## NbPSe [#12]
SevenNet-0 (machine-learned potential) results
cell volume per atom: 18.2 Å³/atom
expt.: NbPSe (Immm): volume 17.15 Å³/atom (diffraction)

## ThCoSn [P-62m], In substituting for Sn, 1 in 9
r²SCAN results
cell parameter a: 7.356 Å
lattice parameter c: 4.034 Å
average bond length at the dopant site (12 nearest neighbors): 3.101 Å
change in cell volume per atom: -0.028 %

## TiAl<sub>3</sub>O<sub>6</sub> [#146]
optB88-vdW results
N(E) within ~0.4 eV of E<sub>F</sub>: 0.322 states/eV per atom
spin polarization near the Fermi level: 98.52 %
largest single-site spin moment (m<sub>max</sub>): 0.878 μ_B

## (100)-oriented Ni<sub>2</sub>AlAs surface [#31], 3.5-Å-thick slab
PBE results
surface formation energy: 1.33 J/m²

## (11-20)-oriented ZnSiN<sub>2</sub> surface [#160], 9.3-Å-thick slab
HSE06@PBE results
conduction band minimum below the vacuum level: 3.92 eV

## (001)-oriented α-cristobalite GeO<sub>2</sub> surface [#92], 7.3-Å-thick slab
PBE results
E<sub>vac</sub> − E<sub>VBM</sub>: 8.07 eV

## (100)-oriented ordered Mg<sub>0.5</sub>Zn<sub>0.5</sub>O surface [#31], 5.0-Å-thick slab
PBE results
conduction band minimum below the vacuum level: 3.45 eV

## Na<sub>2</sub>HgSn [#216], neutral Hg vacancy, 32 atoms per supercell
PBEsol results
mean outward displacement of first-shell atoms from the defect site: -0.158 Å
greatest distance moved by any host atom: 0.330 Å

## ilmenite-type LiNbO3 [R-3], H substituting for O, 1 in 24
PBEsol results
cell parameter a: 5.168 Å
lattice parameter c: 14.24 Å
average bond length at the dopant site (4 nearest neighbors): 2.211 Å
change in cell volume per atom: 0.242 %

## Ag2CuSn [Pmmn], (100) surface, 4.7 Å film
PBE results
surface formation energy: 0.63 J/m²

## Ti3ZrS8 [P2/m]
LDA results
heat of formation: -1.63 eV/atom

## ordered CdTe<sub>0.5</sub>Se<sub>0.5</sub> [#115]
Stillinger-Weber (force field) results
bulk modulus B: 47 GPa

## ordered Si<sub>0.5</sub>Ge<sub>0.5</sub> [#166], neutral Si-on-Ge antisite defect, Si-rich environment, 64 atoms per supercell
r²SCAN results
E<sub>form</sub>: 0.02 eV

## wurtzite BP [P63mc], (10-10) surface, 11.0 Å film
PBE+D4 results
calculated band gap E<sub>g</sub>: 0.61 eV
expt.: bulk BP (zinc blende, F-43m): band gap 2.0 eV

## ordered HfTa<sub>0.5</sub>Nb<sub>0.5</sub>Re [#12]
PBE results
cell volume per atom: 18.7 Å³/atom

## TiCrH [#38]
PW91 results
N(E) within ~0.2 eV of E<sub>F</sub>: 0.762 states/eV per atom
Fermi velocity averaged over the Fermi surface: 3.506 10⁵ m/s

## Ga<sub>5</sub>AlN<sub>6</sub> [#8]
PBE results
cell parameter a: 11.80 Å
length of lattice vector b: 3.203 Å
lattice parameter c: 7.611 Å

## wurtzite InAs [P63mc]
HSE06 results
calculated band gap E<sub>g</sub>: 0.47 eV
expt.: InAs (wurtzite, P63mc): band gap 0.48 eV (nanostructure, 10 K, polarized photocurrent spectroscopy)

## Zr4Nb2CN5 [P2/m], close pair
PBEsol results
remark: doubtful
pair binding energy (negative = bound): 0.114 eV

## (001)-oriented MgO surface [#225], 12.6-Å-thick slab
PBEsol results
surface formation energy: 1.03 J/m²
expt.: surface energy 1.15 J/m² (single crystal, (001) face, 298 K, in air, cleavage)

## MnHg2S3 [I-4m2], Se substituting for S (next to 2 Hg and 2 Mn), 1 in 12
PBE results
remark: doubtful: it includes the strain energy of another functional's geometry
energy of substitution: 0.26 eV

## BN, sheet
r²SCAN results
conduction band minimum below the vacuum level: 0.80 eV

## Co<sub>3</sub>Ni<sub>3</sub>P<sub>2</sub>As<sub>4</sub> [#8]
r²SCAN results
N(E) within ~0.4 eV of E<sub>F</sub>: 0.420 states/eV per atom

## Zr<sub>3</sub>CN<sub>2</sub> [#164], neutral C-on-N antisite defect, 24 atoms per supercell
PBEsol results
mean outward displacement of first-shell atoms from the defect site: -0.007 Å
greatest distance moved by any host atom: 0.019 Å